Computed values

DFT (PBEsol) predicts that ordered ZnS0.5Te0.5 in P3m1 has a VRH shear modulus G of 26.88 GPa, an E_VRH of 70.15 GPa, a single-crystal elastic constant C11 of 96.96 GPa, a single-crystal elastic constant C12 of 42.84 GPa and a single-crystal elastic constant C13 of 34.74 GPa.

MACE-MPA-0 (machine-learned potential) predicts that FeCoMnNi in Pmmm (remark: not the ground state) has a VRH shear modulus G of 85.64 GPa, an E_VRH of 215.8 GPa, a Poisson's ratio (Hill) of 0.260, a longitudinal sound speed in the polycrystalline material of 5.665 km/s, a transverse elastic wave velocity in the polycrystal of 3.226 km/s and a Debye temperature from elastic wave velocities of 472.6 K. In experiments on FeCoMnNi (Fm-3m), the shear modulus is 77 GPa (polycrystal) and the Poisson's ratio is 0.22 (polycrystal).

DFT (PBEsol) gives ordered Sn0.125Si0.875 in Pmm2 a VRH shear modulus G of 53.63 GPa, an E_VRH of 132.8 GPa, a Poisson's ratio (Hill) of 0.238, a HV (empirical estimate) of 8.099 GPa and a longitudinal sound speed in the polycrystalline material of 7.163 km/s.

PET-MAD-S 1.6 (machine-learned potential) predicts that Be4CdSSe4 in Imm2 has a VRH shear modulus G of 44.00 GPa, an E_VRH of 110.0 GPa, a Poisson's ratio (Hill) of 0.249, a longitudinal sound speed in the polycrystalline material of 5.440 km/s, a transverse elastic wave velocity in the polycrystal of 3.143 km/s and a Debye temperature from elastic wave velocities of 392.7 K.

DFT (PBE) predicts that Pb2SSe in R-3m has a VRH shear modulus G of 28.62 GPa, an E_VRH of 72.06 GPa, a single-crystal elastic constant C11 of 85.90 GPa, a single-crystal elastic constant C12 of 26.40 GPa and a single-crystal elastic constant C13 of 37.40 GPa.

PET-MAD-S 1.6 (machine-learned potential) predicts that In5P2As3 in Imm2 has a VRH shear modulus G of 26.27 GPa, an E_VRH of 68.64 GPa, a Poisson's ratio (Hill) of 0.306, a HV (empirical estimate) of 3.967 GPa, a longitudinal sound speed in the polycrystalline material of 4.240 km/s and a transverse elastic wave velocity in the polycrystal of 2.240 km/s.

MACE-MPA-0 (machine-learned potential) gives CoPtSi2 in P21 a VRH shear modulus G of 43.82 GPa, an E_VRH of 122.8 GPa, a Poisson's ratio (Hill) of 0.401, a longitudinal sound speed in the polycrystalline material of 5.107 km/s, a transverse elastic wave velocity in the polycrystal of 2.075 km/s and a Debye temperature from elastic wave velocities of 300.1 K.

PET-MAD-S 1.6 (machine-learned potential) gives ordered Hf0.75Ti0.25N in Cmmm a VRH shear modulus G of 136.8 GPa, an E_VRH of 342.3 GPa, a Poisson's ratio (Hill) of 0.252, a longitudinal sound speed in the polycrystalline material of 5.885 km/s, a transverse elastic wave velocity in the polycrystal of 3.390 km/s and a Debye temperature from elastic wave velocities of 501.6 K.

DFT-LDA predicts that 2H-copper indium oxide in P63/mmc has a VRH shear modulus G of 38.67 GPa, an E_VRH of 106.7 GPa, a single-crystal elastic constant C11 of 191.3 GPa, a single-crystal elastic constant C12 of 84.86 GPa and a single-crystal elastic constant C13 of 121.9 GPa.

PET-MAD-S 1.6 (machine-learned potential) gives Al3P2As in P3m1 a VRH shear modulus G of 44.55 GPa, an E_VRH of 111.6 GPa, a single-crystal elastic constant C11 of 143.2 GPa, a single-crystal elastic constant C12 of 45.84 GPa, a single-crystal elastic constant C13 of 36.30 GPa and a single-crystal elastic constant C33 of 154.2 GPa.

MACE-MPA-0 (machine-learned potential) gives hcp nickel a VRH shear modulus G of 83.71 GPa, an E_VRH of 220.9 GPa, a single-crystal elastic constant C11 of 331.7 GPa, a single-crystal elastic constant C12 of 166.6 GPa, a single-crystal elastic constant C13 of 118.0 GPa and a single-crystal elastic constant C33 of 364.7 GPa. In experiments on Ni (Fm-3m), the shear modulus is 75.8 GPa (293 K). In experiments on Ni (fcc, Fm-3m), the Young's modulus is 205 GPa (288 K).

MACE-MPA-0 (machine-learned potential) gives Hf2NbO8V in Cmm2 a VRH shear modulus G of 83.95 GPa, an E_VRH of 219.5 GPa, a Poisson's ratio (Hill) of 0.308, a longitudinal sound speed in the polycrystalline material of 6.534 km/s, a transverse elastic wave velocity in the polycrystal of 3.445 km/s and a Debye temperature from elastic wave velocities of 496.7 K.

DFT (PBEsol) predicts that paraelectric lithium niobate has a VRH shear modulus G of 95.02 GPa, an E_VRH of 236.0 GPa, a single-crystal elastic constant C11 of 281.2 GPa, a single-crystal elastic constant C12 of 71.07 GPa and a single-crystal elastic constant C13 of 99.88 GPa. Measurements on LiNbO3 (R3c) find a shear modulus of 68 GPa and a Young's modulus of 170 GPa.

MACE-MPA-0 (machine-learned potential) gives As2In3Sb in Imm2 a VRH shear modulus G of 17.78 GPa, an E_VRH of 47.19 GPa, a Poisson's ratio (Hill) of 0.327, a HV (empirical estimate) of 2.684 GPa, a longitudinal sound speed in the polycrystalline material of 3.591 km/s and a transverse elastic wave velocity in the polycrystal of 1.820 km/s.

EAM (force field) gives Co3Fe in P-3m1 a VRH shear modulus G of 51.75 GPa, an E_VRH of 140.6 GPa, a single-crystal elastic constant C11 of 238.5 GPa, a single-crystal elastic constant C12 of 156.5 GPa, a single-crystal elastic constant C13 of 97.68 GPa and a single-crystal elastic constant C33 of 306.7 GPa.

DFT (PBEsol) gives Si5Sn in P3m1 a VRH shear modulus G of 46.46 GPa, an E_VRH of 116.6 GPa, a single-crystal elastic constant C11 of 142.6 GPa, a single-crystal elastic constant C12 of 51.02 GPa, a single-crystal elastic constant C13 of 39.35 GPa and a single-crystal elastic constant C33 of 167.6 GPa.

Stillinger-Weber (force field) predicts that Cd2HgSeTe2 in Imm2 has a VRH shear modulus G of 19.95 GPa, an E_VRH of 52.22 GPa, a Poisson's ratio (Hill) of 0.309, a longitudinal sound speed in the polycrystalline material of 3.305 km/s, a transverse elastic wave velocity in the polycrystal of 1.738 km/s and a Debye temperature from elastic wave velocities of 182.6 K.

PET-OMat-S (machine-learned potential) predicts that AlAsBBi in R3m has a VRH shear modulus G of 42.72 GPa, an E_VRH of 105.5 GPa, a single-crystal elastic constant C11 of 129.4 GPa, a single-crystal elastic constant C12 of 38.74 GPa, a single-crystal elastic constant C13 of 27.30 GPa and a single-crystal elastic constant C33 of 152.3 GPa.

DFT-LDA predicts that wurtzite AlP in P63mc has a VRH shear modulus G of 45.49 GPa, an E_VRH of 116.8 GPa, a single-crystal elastic constant C11 of 157.6 GPa, a single-crystal elastic constant C12 of 63.70 GPa and a single-crystal elastic constant C13 of 47.82 GPa.

PET-OMat-S (machine-learned potential) gives Ag3BiS3 in R3c a VRH shear modulus G of 7.48 GPa, an E_VRH of 20.20 GPa, a single-crystal elastic constant C11 of 42.10 GPa, a single-crystal elastic constant C12 of 17.52 GPa, a single-crystal elastic constant C13 of 19.99 GPa and a single-crystal elastic constant C33 of 20.35 GPa.

DFT-LDA predicts that fluorite calcium fluoride has a VRH shear modulus G of 47.02 GPa, an E_VRH of 122.3 GPa, a single-crystal elastic constant C11 of 186.2 GPa, a single-crystal elastic constant C12 of 60.37 GPa and a single-crystal elastic constant C44 of 38.64 GPa. Experimentally, it has a shear modulus of 42.7 GPa (polycrystal, 298 K, Hill average computed from single-crystal elastic constants), a Young's modulus of 110 GPa, a C11 of 165 GPa (293 K), a C12 of 43.98 GPa (single crystal, 298 K) and a C44 of 33.9 GPa (fluorite, single crystal, 298 K).

r2SCAN meta-GGA gives sodium niobate in R3c a VRH shear modulus G of 52.59 GPa, an E_VRH of 137.5 GPa, a single-crystal elastic constant C11 of 219.4 GPa, a single-crystal elastic constant C12 of 78.41 GPa and a single-crystal elastic constant C13 of 68.92 GPa.

Stillinger-Weber (force field) gives Cd2Hg2Se3Te in Pm a VRH shear modulus G of 22.31 GPa and an E_VRH of 58.20 GPa.

DFT (PBEsol) predicts that chalcopyrite cadmium tin arsenide in I-42d (remark: doubtful) has a VRH shear modulus G of 23.55 GPa, an E_VRH of 61.83 GPa, a single-crystal elastic constant C11 of 75.91 GPa, a single-crystal elastic constant C12 of 44.93 GPa, a single-crystal elastic constant C13 of 44.60 GPa and a single-crystal elastic constant C33 of 74.61 GPa. In experiments on CdSnAs2 (I-42d), the Young's modulus is 75.3 GPa.

PET-OMat-S (machine-learned potential) gives Al3CoNiRh in P4mm a VRH shear modulus G of 81.74 GPa, an E_VRH of 211.5 GPa, a single-crystal elastic constant C11 of 235.4 GPa, a single-crystal elastic constant C12 of 135.2 GPa, a single-crystal elastic constant C13 of 141.4 GPa and a single-crystal elastic constant C33 of 232.5 GPa.

DFT (PBEsol) gives Sn4Te3Se in R3m (on the lattice of Ge4Te3Se) a VRH shear modulus G of 30.56 GPa, an E_VRH of 82.75 GPa, a single-crystal elastic constant C11 of 139.1 GPa, a single-crystal elastic constant C12 of 47.77 GPa, a single-crystal elastic constant C13 of 93.80 GPa and a single-crystal elastic constant C33 of 110.2 GPa.

DFT-LDA gives molybdenite (molybdenum disulfide) in P63/mmc (pressure: 1 GPa) a VRH shear modulus G of 53.75 GPa, an E_VRH of 131.4 GPa, a single-crystal elastic constant C11 of 260.0 GPa, a single-crystal elastic constant C12 of 67.17 GPa and a single-crystal elastic constant C13 of 19.35 GPa. Experiment gives MoS2 (P63/mmc) at ambient pressure a Young's modulus of 330 GPa (suspended thin sheets, average), a C11 of 238 GPa (from neutron phonon dispersion) and a C13 of 23 GPa.

DFT (PBEsol) gives tin monosulfide in Pnma a VRH shear modulus G of 24.63 GPa, an E_VRH of 60.89 GPa, a Poisson's ratio (Hill) of 0.236, a longitudinal sound speed in the polycrystalline material of 3.657 km/s and a transverse elastic wave velocity in the polycrystal of 2.149 km/s. Measurements on it find a shear modulus of 14.5 GPa (ultrasonic pulse echo), a Young's modulus of 39.6 GPa (ultrasonic pulse echo), a Poisson's ratio of 0.251 (polycrystal, 97% dense, ultrasonic longitudinal and transverse speeds), a longitudinal speed of sound of 3715 m/s, or 3.715 km/s (ultrasonic pulse echo) and a transverse speed of sound of 1701 m/s (ultrasonic pulse echo).

spline MEAM (force field) predicts that omega-phase titanium has a VRH shear modulus G of 48.93 GPa, an E_VRH of 128.0 GPa, a ΔE vs. HCP of -4.91 meV/atom, a Poisson's ratio (Hill) of 0.308, a longitudinal sound speed in the polycrystalline material of 6.181 km/s and a transverse elastic wave velocity in the polycrystal of 3.258 km/s. Experiment gives it a shear modulus of 60 GPa (polycrystal, resonant ultrasound) and a Young's modulus of 152 GPa (polycrystal, resonant ultrasound). Experiment gives Ti (P63/mmc) a Poisson's ratio of 0.34 (>99% purity), a longitudinal speed of sound of 6.07 km/s (polycrystal, 295 K) and a transverse speed of sound of 3.125 km/s (polycrystal, 295 K).

r2SCAN meta-GGA gives CuAu-ordered In0.5Ga0.5Sb (remark: doubtful) a VRH shear modulus G of 25.18 GPa, an E_VRH of 63.56 GPa, a single-crystal elastic constant C11 of 81.30 GPa, a single-crystal elastic constant C12 of 20.55 GPa, a single-crystal elastic constant C13 of 31.69 GPa and a single-crystal elastic constant C33 of 69.80 GPa.

Tersoff (force field) gives wurtzite Si0.5Ge0.5 a VRH shear modulus G of 56.95 GPa, an E_VRH of 140.1 GPa, a ΔE relative to Pmm2 of 1.24 meV/atom, a Poisson's ratio (Hill) of 0.230, a HV (empirical estimate) of 8.599 GPa and a longitudinal sound speed in the polycrystalline material of 6.425 km/s.

r2SCAN meta-GGA gives zinc-blende InP in F-43m a VRH shear modulus G of 34.84 GPa, an E_VRH of 89.22 GPa, a single-crystal elastic constant C11 of 97.59 GPa, a single-crystal elastic constant C12 of 52.74 GPa and a single-crystal elastic constant C44 of 46.82 GPa. In experiments on InP (F-43m), the shear modulus is 34.3 GPa (isotropic average of measured elastic constants), the Young's modulus is 89 GPa, the C11 is 102.2 GPa (zinc-blende, single crystal, 298 K, average of three measurements, ultrasound velocity), the C12 is 58 GPa (cubic, single crystal, 298 K) and the C44 is 46 GPa.